KNaSb2O6 (R3) by PBE → formation energy -1.63 eV atom⁻¹
WMoGeSi3 (Cm) by SevenNet-0 (machine-learned potential) → formation energy -0.40 eV atom⁻¹
zinc-blende InSb (F-43m) by r2SCAN (remark: doubtful: it includes the strain energy of another functional's geometry) → formation energy -0.24 eV atom⁻¹ [measured: formation enthalpy = -30.5 kJ/mol (cubic, 298 K)]
PbCd2S3 (Imm2) by PBEsol → formation energy -0.51 eV atom⁻¹
distrontium nitride (Sr2N) (R-3m) by LDA (remark: doubtful: it includes the strain energy of another functional's geometry) → formation energy -0.80 eV atom⁻¹
Nb3S4 (P63/m) by SevenNet-0 (machine-learned potential) → formation energy -1.10 eV atom⁻¹
YNbPd (I4mm) by PBE (remark: doubtful: it includes the strain energy of another functional's geometry) → formation energy -0.17 eV atom⁻¹
ordered Mg2.5Zn0.5Al (Amm2) by PBEsol → formation energy 0.01 eV atom⁻¹
MgZr2TiBi2 (Immm) by PET-OMat-S (machine-learned potential) → formation energy -0.14 eV atom⁻¹
ordered Sc0.8In0.2N (R-3m) by PET-OMat-S (machine-learned potential) → formation energy -1.51 eV atom⁻¹
SnO (Pbcm), sheet, 1 layer by rev-vdW-DF2 → formation energy -1.35 eV atom⁻¹
HfZrS3Se (Pm) by PET-MAD-S 1.6+D3(BJ) (machine-learned potential) → formation energy -1.81 eV atom⁻¹
PdNiAg2 (Pmmm) by PBE → formation energy 0.13 eV atom⁻¹
La2HfTiO7 (Imma) by r2SCAN (remark: doubtful: it includes the strain energy of another functional's geometry) → formation energy -3.79 eV atom⁻¹
GeSb2Se2Te2 (R3m) by vdW-DF-cx → formation energy -0.19 eV atom⁻¹
La4MnFeCo2Si4 (I-42m) by WC (remark: doubtful: it includes the strain energy of another functional's geometry) → formation energy -0.64 eV atom⁻¹
IrPt3GeSi3 (Pm) by PBE → formation energy -0.64 eV atom⁻¹
Ti2TaNbO8 (C222) by MACE-MPA-0 (machine-learned potential) → formation energy -2.98 eV atom⁻¹
ordered CdTe0.25Se0.75 (P63mc) by PET-OMat-S (machine-learned potential) → formation energy -0.58 eV atom⁻¹
NaBiTe2 (R3m) by PBEsol → formation energy -0.30 eV atom⁻¹
ordered GaTe0.5Se0.5 (P3m1) by revPBE+D3(BJ) (remark: doubtful: it includes the strain energy of another functional's geometry) → formation energy -0.41 eV atom⁻¹
HfTiSn2O8 (P3m1) by r2SCAN (remark: doubtful: it includes the strain energy of another functional's geometry) → formation energy -2.39 eV atom⁻¹
Cd2ZnS2Se (I-4m2) by PBEsol → formation energy -0.65 eV atom⁻¹
Ta3Ge2Si4 (C2) by PBE → formation energy -0.37 eV atom⁻¹
Cu6TeS2Se3 (P3m1) by MACE-MPA-0 (machine-learned potential) → formation energy -0.11 eV atom⁻¹
Ta2WMo (C2/m) by MACE-MPA-0 (machine-learned potential) → formation energy -0.09 eV atom⁻¹
ZrTi2N3 (C2/c) by MACE-MPA-0 (machine-learned potential) → formation energy -1.71 eV atom⁻¹
TiMo3Fe8 (P3m1) by PBE (remark: doubtful: it includes the strain energy of another functional's geometry) → formation energy 0.00 eV atom⁻¹
ordered Ta0.25Nb0.75N (Imm2) by PBE (remark: doubtful: it includes the strain energy of another functional's geometry) → formation energy -1.13 eV atom⁻¹
Li7Sn2 (Cmmm) by PBE → formation energy -0.38 eV atom⁻¹ [measured: formation enthalpy = -360.9 kJ/mol (powder, calorimetry)]
NaKHCl (I-4m2) by PBE → formation energy -1.10 eV atom⁻¹
ZrTiTe3Se, freestanding sheet by SevenNet-0 (machine-learned potential) → formation energy -0.92 eV atom⁻¹